First-principles data

At the r²SCAN level, MgZrRhIn (F-43m) shows an electron effective mass of 0.78 m_e.

According to r²SCAN, CaNi4Ge (#65) has a Ni 3d electron count per atom (filled states) of 8.9, an occupied Ni 3d band centre relative to E_F of -1.82 eV, a Ge 4s electron count per atom (filled states) of 1.5, an occupied Ge 4s band centre relative to E_F of -9.72 eV, a Ge 4p electron count per atom (filled states) of 3.3 and an occupied Ge 4p band centre relative to E_F of -4.19 eV.

At the r²SCAN level, Fe3Al (P63/mmc) shows a d ln M/d ln V of 0.64 and an inverse volume compressibility of 152 GPa. When Fe3Al (Fm-3m) is measured, the bulk modulus is 147 GPa (sound velocities).

According to r²SCAN, SrCu4Sn2 (#140) has an average QTAIM atomic volume of Sr of 19.7 Å3, an average QTAIM atomic volume of Cu of 15.1 Å3 and an average QTAIM atomic volume of Sn of 24.7 Å3.

According to r2SCAN+rVV10, K2CdZrSe4 (#10) has a K 3p electron count per atom (filled states) of 6.0, a K 3p-band center vs. VBM (occupied states) of -13.86 eV, a Cd 4d electron count per atom (filled states) of 10, a Cd 4d-band center vs. VBM (occupied states) of -8.07 eV, a Zr 4d electron count per atom (filled states) of 2.5 and a Se 4p electron count per atom (filled states) of 5.0.

According to r²SCAN, recoil-free γ-ray resonance absorption by tin-119 in Y2Pt3CuSn4 (#115) has a ⟨δ⟩ relative to CaSnO3 or SnO2 of 1.51 mm/s.

According to r2SCAN+U, BaAc2Mn2O7 (#139) has a Ba 5p electron count per atom (filled states) of 5.9, an occupied Ba 5p band centre relative to E_F of -12.10 eV, a Mn 3d electron count per atom (filled states) of 4.9, an occupied Mn 3d band centre relative to E_F of -4.35 eV, an Ac 6d electron count per atom (filled states) of 1.1 and an occupied Ac 6d band centre relative to E_F of -4.04 eV.

According to r²SCAN, La4RuIn12 (#229) has a CIE 1976 lightness of 82, a redness (a*) of 0.00, a b* of 0.00 and a C* value in CIELAB color space of 1.